Calculated properties

Crystal & Symmetry & Case & Functional & Result & experiment \\
\hline
SbAsTe3 & C2/m & - & G₀W₀@r2SCAN & calculated G₀W₀ quasiparticle gap to which the spectrum is aligned 0.42 eV; calculated G0W0 band gap 0.42 eV & - \\
chalcostibite CuSbS$_2$ & - & gap: G0W0, wavelength: 589, thickness: 30 & G₀W₀@r2SCAN & calculated G₀W₀ quasiparticle gap to which the spectrum is aligned 1.17 eV & optical gap = 1.4 eV (taken as an indirect edge, at an unstated temperature, by diffuse reflectance, on a powder) \\